Calculated properties

We ran LDA on VHfAgO5 [C2/c, No. 15] (remark: doubtful) and found that its hole mass (harmonic mean over directions) is 5.151 m_e.
When FeCuSb [P4/nmm, No. 129] is calculated with PBEsol, the bulk modulus is 116 GPa.
We ran vdW-DF-cx on L1₁-ordered CuPt and found that its volume is 14 Å³ per atom.
When AuCo2Fe2Ti [Imm2, No. 44] is calculated with EAM (force field), the volume is 13 Å³ per atom.
When Y2SbSe [R-3m, No. 166] (in the Sc2SbSe lattice) is calculated with PBEsol (remark: without LO-TO splitting), the top optical phonon is 257 cm⁻¹.
When CuCdLa2Si2 [P-6m2, No. 187] is calculated with HSE06, the theoretical band gap is 0.0 eV.
When AuBa2As [R-3m, No. 166] is calculated with PBEsol, the lowest optical phonon at the zone centre (negative if imaginary) is 57.32 cm⁻¹.
When AlTi4 [I4/m, No. 87] is calculated with PBEsol, the volume is 16 Å³ per atom.
When Al5PtCo4 [P4/mmm, No. 123] is calculated with r2SCAN, the energy of formation is -0.6 eV per atom.
When strontium monosilicide [R-3m, No. 166] is calculated with PBEsol, the volume is 30 Å³ per atom. As measured, SrSi (Cmcm) has a volume of 27.64 Å³/atom (diffraction).
We ran TASK on AlPd2Zr2Sb [I-42d, No. 122] and found that its theoretical smallest direct gap is 0.825 eV.
We ran HSE06 on α-strontium metasilicate and found that its shortest distance from O to its first shell of neighbours is 1.589 Å and its longest distance from O to its first shell of neighbours is 1.671 Å.
When SrCaHf2N4 [P4mm] (+1.6% biaxial strain in the (001) plane, other dimensions held) is calculated with r2SCAN, the theoretical band gap is 2.0 eV.
When MnFe3B2 [Fmm2, No. 42] is calculated with PBEsol, the density of states within about 0.2 eV of the Fermi level is 0.994 states/eV per atom, the spin polarisation near the Fermi level is 9.77 %, the shear modulus (Hill average) is 164.9 GPa, the Young's modulus (Hill average) is 400.4 GPa, the largest spin moment on one atom is 1.631 μB and the Poisson's ratio (Hill average) is 0.214.
When Al2Ti6N [P-3m1, No. 164] is calculated with LDA, the density of states within about 0.2 eV of the Fermi level is 1.116 states/eV per atom.
We ran PBEsol on SrCdBiF [P4/nmm] (-2% uniaxial strain along [110]) (remark: without LO-TO splitting) and found that its top optical phonon is 227 cm⁻¹.
We ran HSE06 on TaCa2NaO5 [Immm, No. 71] and found that its transverse speed of sound in a polycrystal is 3.219 km/s and its elastic Debye temperature is 444.7 K.
We ran HSE06 on CuCd2GaSe4 [I-42m] and found that its theoretical band gap is 1.3 eV.
We ran PBEsol on SnGeN2 [P63/mmc] and found that its density of states within about 0.2 eV of the Fermi level is 0.089 states/eV per atom.
We ran PBEsol on Ca2SnGeSe4 [P2/m] (-1.5% biaxial strain in the (001) plane) and found that its theoretical smallest direct gap is 0.924 eV.
When Ru9Mo2Nb [P-3m1, No. 164] is calculated with r²SCAN-L, the density of states within about 0.4 eV of the Fermi level is 1.040 states/eV per atom and the energy of mixing from NbRu3 and MoRu3 in the Pm-3m structure is -2.392 meV/atom.
We ran SCAN on SnLi2Rb2O4 [C2/m, No. 12] and found that its hole mass (harmonic mean over directions) is 2.090 m_e.
We ran HSE06 on WSc2Y4O12 [P1, No. 1] and found that its energy of formation is -3.4 eV per atom.
When GaIn5AsPSb4 [Cm, No. 8] (uniaxially strained by +1% along [100], zero transverse strain) is calculated with PBEsol (remark: without LO-TO splitting), the top optical phonon is 288 cm⁻¹.
When Sc4GeSe2Te [P2/m, No. 10] is calculated with PBEsol, the elastic Debye temperature is 362.8 K.
We ran PBEsol on SnCa3F2 [Cmcm, No. 63] and found that its volume is 22 Å³ per atom.
We ran PBEsol on Sn5C4Ge [I-4m2] (remark: without LO-TO splitting) and found that its top optical phonon is 594 cm⁻¹.
When Pt3Si [C2/m] is calculated with PET-MAD-S 1.6 (machine-learned potential), the energy of formation is -0.5 eV per atom. Experimentally, Pt3Si (phase not stated) has a formation enthalpy of -211 kJ/mol (298 K).
When Cr4NbHf [F-43m, No. 216] (+1.5% (110) biaxial strain) is calculated with MACE-MPA-0 (machine-learned potential), the volume is 15 Å³ per atom.
We ran N12 on PbHf [Cmcm, No. 63] and found that its density of states within about 0.2 eV of the Fermi level is 0.607 states/eV per atom and its mean Fermi velocity is 3.621 10⁵ m/s.
We ran PBEsol+DMFT on Ni3S [Cmcm] and found that its largest lasting moment of a d shell in the paramagnet is 0.189 μB, its largest instantaneous moment of a d shell is 0.999 μB and its mass enhancement of the quasiparticles is 1.739.
When SrAl [Cmcm] is calculated with PBEsol, the electron-phonon coupling constant λ is 0.343 and the electrons' mean free path at 300 K is 4.821 nm.